First-principles data

compound, space group, case, method, remark, result, lab value
perovskite KCoF3, Pm-3m, lattice parameters and atomic positions from r2SCAN+U, r²SCAN+U with independent particles and G0W0's gap, -, high-frequency dielectric constant ε_∞ 2.20, electronic permittivity = 2.18 (infrared reflectivity fit)
perovskite KCuF3, I4/mcm, -, HSEsol, -, highest Γ-point phonon frequency including LO-TO splitting 570 1/cm, -
Rb2In2(Te4O10)(TeO3)2, P-1, -, r²SCAN0, -, calculated direct gap E_g^dir 5.55 eV, -
rock-salt YbS, Fm-3m, -, vdW-DF3-opt2, without LO-TO splitting, maximum zone-center phonon frequency (no LO-TO splitting) 233 1/cm, "zone-centre TO phonon = 203 cm⁻¹ (77 K, IR)"
hexagonal YAlO3, P63/mmc, on the r2SCAN structure, DD-RSH-CAM with spin-orbit coupling, -, calculated direct gap E_g^dir 7.25 eV, -
triclinic CuWO4, P-1, -, "LDA, Reuss's bound, as under hydrostatic pressure", -, bulk modulus K 100 GPa, bulk modulus = 139 GPa
CrCl2, Pnnm, -, PBEsol, -, local spin moment on Cr 3.23 μB, "ordered moment = 3.68 μB (for Cr, 4.2 K)"
Cr5B3, I4/mcm, -, PBE0, -, cell volume per atom 9.3 Å^3/atom, volume = 9.91 Å³/atom (diffraction)
Tl2CeP2S7, P21/c, -, PBE0, -, formation energy -0.91 eV/atom, -
OsGe2, C2/m, -, B3LYP, -, calculated direct gap E_g^dir 1.04 eV, -
L12 ZrRh3, -, -, PBE, -, C33 318 GPa; C44 142 GPa; C66 142 GPa, -
tellurobismuthite (Bi2Te3), -, -, "MS2, Reuss's bound, as under hydrostatic pressure", -, bulk modulus K 10 GPa, "bulk modulus = 28.1 GPa (powder, equation-of-state fit below 3.2 GPa)"
Mg7Si4O14(OH)2, C2, -, vdW-DF3-opt2, -, cell volume per atom 9.4 Å^3/atom, Mg7Si4O14(OH)2 (Pmma): volume = 9.28 Å³/atom (diffraction)
V2CAs, P63/mmc, -, HSEsol, -, Θ_D 694 K, "Debye temperature = 444 K (211 MAX phase, calorimetric)"
black orthorhombic CsPbI3, -, -, rVV10, it relaxed far from the starting structure, calculated direct gap E_g^dir 1.83 eV, -
half-Heusler YNiSb, -, -, BEEF-vdW, -, calculated direct gap E_g^dir 1.12 eV, -
PtSe2, P-3m1, -, PBEsol, -, calculated band gap 0.00 eV, "PtSe2 (1T, P-3m1): band gap = 0.62 eV (film, bilayer, scanning tunneling spectroscopy)"
body-centered cubic Ba, -, -, BLYP, -, cell volume per atom 66.4 Å^3/atom, "volume = 63.44 Å³/atom (300 K, diffraction)"
spinel CdFe2O4, -, -, PBE+D3, -, formation energy -1.16 eV/atom, formation enthalpy = -1065 kJ/mol (298 K)
B2 ScAu, -, -, LDA, -, formation energy -0.86 eV/atom, "formation enthalpy = -152 kJ/mol, or -0.789 eV/atom"
B4 ZnO, -, -, MS2, -, length of lattice vector a 3.231 Å; c-axis length 5.211 Å, "a = 3.25, c = 5.204 Å (bulk)"
Co2FeGa, Fm-3m, -, r²SCAN0, -, formation energy -0.30 eV/atom, "formation enthalpy = -103.2 kJ/mol (powder, 298 K, high-temperature direct synthesis calorimetry)"
Cd3As2, I41/acd, -, LAK, -, length of lattice vector a 13.013 Å; c-axis length 26.168 Å, "a = 12.67, c = 25.48 Å (α, body-centered tetragonal, single crystal, X-ray Weissenberg photographs)"
PbFeO(BO3), Pnma, -, RPBE, -, C33 75.1 GPa; C44 46.2 GPa; C66 31.9 GPa, -
Y3Ga5O12, Ia-3d, -, r2SCAN, -, aggregate shear modulus 89.0 GPa; tensile modulus (isotropic) 228 GPa; orientation-averaged Poisson's ratio 0.282; C11 285 GPa; C12 118 GPa; C13 118 GPa, "shear modulus = 92 GPa (garnet, single crystal, average from measured elastic constants, Brillouin scattering), Young's modulus = 235 GPa (garnet, single crystal, average from measured elastic constants, Brillouin scattering), Poisson's ratio = 0.28 (garnet, single crystal, average from measured elastic constants, Brillouin scattering), C11 = 290.3 GPa (garnet, single crystal, 300 K), C12 = 117 GPa (garnet)"
CsGdCdSe3, Cmcm, structure from r2SCAN with the rVV10 vdW correction, LC-ωPBE, -, calculated direct gap E_g^dir 7.75 eV, "band gap = 2.54 eV (single crystal, (001) face)"
fluorite-type SrCl2, -, -, r²SCAN+D4, -, static relative permittivity 7.1, static permittivity = 9.19 (298 K)
LiInS2, Pna21, at the r²SCAN equilibrium geometry, "G₀W₀@r²SCAN, plus r²SCAN's shift by spin-orbit coupling", -, calculated direct gap E_g^dir 3.88 eV, "band gap = 3.56 eV (295 K, optical transmittance)"
Sm2Ti2O5S2, I4/mmm, -, r²SCANh, -, cell volume per atom 15.2 Å^3/atom, volume = 15.22 Å³/atom (diffraction)
Hg3Se2Br2, C2/m, -, HSEsol, -, calculated band gap 2.29 eV, band gap = 2.22 eV (direct)
B1 NaBr, -, -, revPBE, -, formation energy -1.57 eV/atom, formation enthalpy = -361 kJ/mol (compiled standard enthalpy)
marcasite-type RuSb2, -, at the r²SCAN equilibrium geometry, HSE06 with spin-orbit coupling, -, calculated band gap 0.52 eV, band gap = 0.33 eV (electrical transport)